Simulation summary

At the SevenNet-l3i5 (machine-learned potential) level, Sn<sub>3</sub>CuPd<sub>2</sub> (R-3c) shows a mean atomic volume of 20 Å³/atom.

At the r2SCAN level, NbVTi<sub>4</sub>Si<sub>2</sub>C<sub>8</sub> (Pm) shows a mean atomic volume of 12 Å³/atom.

Experimentally, V3Au (Pm-3m) has a volume of 15.57 Å³/atom (diffraction). According to AM05, A15 V<sub>3</sub>Au has a mean atomic volume of 14 Å³/atom.

According to PBEsol, AgHgF<sub>5</sub> (Immm) has a mean atomic volume of 16 Å³/atom.

According to r2SCAN, Mn<sub>6</sub>Bi<sub>2</sub>P (P-62m) (moments aligned ferromagnetically) (remark: doubtful: it relaxed to a cell whose proportions differ from the given one's by over 8%) has a mean atomic volume of 18 Å³/atom.

At the MACE-MPA-0 (machine-learned potential) level, YHf<sub>2</sub>Al<sub>4</sub> (I4/mmm) (-1.6% (001) biaxial strain) shows a mean atomic volume of 19 Å³/atom.

At the PET-OMat-S (machine-learned potential) level, CaIrSn<sub>2</sub> (Cmcm) shows a mean atomic volume of 23 Å³/atom.

At the MACE-MPA-0 (machine-learned potential) level, In<sub>2</sub>Al<sub>5</sub>As<sub>6</sub>Sb (R3m) shows a mean atomic volume of 26 Å³/atom.

According to r2SCAN+D3(BJ), NbSnS<sub>2</sub>Se<sub>2</sub> (P-3m1) (-0.5% (0001) biaxial strain) has a mean atomic volume of 22 Å³/atom.

According to SevenNet-0 (machine-learned potential), FeIr<sub>2</sub>Ga (Fm-3m) (at a pressure of 6 GPa) has a mean atomic volume of 14 Å³/atom.

At the PBEsol level, Ag<sub>7</sub>Ge (Fm-3m) (+1% (001) biaxial strain) shows a mean atomic volume of 17 Å³/atom.

At the PBEsol level, In3AlP2Sb2 (Amm2) (+2% uniaxial strain along [100]) shows a mean atomic volume of 29 Å³/atom.

According to OFR2, LaAu5 (F-43m) has a mean atomic volume of 20 Å³/atom.

At the PET-OMat-S (machine-learned potential) level, NiZnC6N6 (Fm-3m) shows a mean atomic volume of 20 Å³/atom.

At the MACE-MPA-0+D3(BJ) (machine-learned potential) level, TiS<sub>5</sub> (Cmcm) shows a mean atomic volume of 20 Å³/atom.

According to MACE-MPA-0 (machine-learned potential), CaCu<sub>4</sub>SbAs (Cmmm) (at a pressure of 6 GPa) has a mean atomic volume of 16 Å³/atom.

According to r2SCAN, Y<sub>6</sub>ScBN<sub>8</sub> (P2/m) has a mean atomic volume of 13 Å³/atom.

At the PBEsol level, V<sub>4</sub>C<sub>2</sub>GaSn (P-6m2) shows a mean atomic volume of 12 Å³/atom.

According to PET-MAD-S 1.6 (machine-learned potential), Mg<sub>3</sub>Pb<sub>4</sub>S<sub>7</sub> (R-3m) (at a pressure of 3 GPa) has a mean atomic volume of 22 Å³/atom.

According to AM05, ordered InAu<sub>2</sub>Sb<sub>0.5</sub>P<sub>0.5</sub> (I4/mmm) has a mean atomic volume of 21 Å³/atom.

At the PBEsol level, MgCdZnSnS<sub>4</sub> (I-4) shows a mean atomic volume of 24 Å³/atom.

At the SevenNet-0 (machine-learned potential) level, SrBF<sub>5</sub> (Pmn2<sub>1</sub>) shows a mean atomic volume of 13 Å³/atom.

According to r2SCAN, LiTi2C (R-3m) has a mean atomic volume of 15 Å³/atom.

According to r2SCAN+D3(BJ)-ATM, Ca<sub>2</sub>Sc<sub>3</sub>O<sub>6</sub> (C2/m) has a mean atomic volume of 13 Å³/atom.

As measured, unstrained CuCNS (Pbca) has a volume of 16.53 Å³/atom (diffraction). According to CHGNet 0.3.0+D3(BJ) (machine-learned potential), 2H β-CuCNS (uniaxial strain ε = -3% along [11-20]) has a mean atomic volume of 16 Å³/atom.

According to r2SCAN+D3(BJ), GaAl<sub>2</sub>P<sub>3</sub> (Cc) (uniaxial strain ε = +2% along [100]) has a mean atomic volume of 20 Å³/atom.

According to GAM, BaCaSnO<sub>4</sub> (Cmc2<sub>1</sub>) has a mean atomic volume of 16 Å³/atom.

At the r2SCAN level, WRu5Al4 (P4/mmm) shows a mean atomic volume of 14 Å³/atom.

At the PET-OMAD-S (machine-learned potential) level, In<sub>2</sub>B<sub>2</sub>PAs<sub>3</sub> (Cm) (+1.5% (010) biaxial strain) shows a mean atomic volume of 20 Å³/atom.

According to PET-MAD-S 1.6 (machine-learned potential), CsNaGeF<sub>6</sub> (P312) has a mean atomic volume of 19 Å³/atom.

At the SevenNet-0 (machine-learned potential) level, Co<sub>5</sub>Ni<sub>3</sub>Pt<sub>2</sub> (Amm2) shows a mean atomic volume of 12 Å³/atom.

According to PBEsol, HfSnO<sub>4</sub> (P-4m2) has a mean atomic volume of 11 Å³/atom.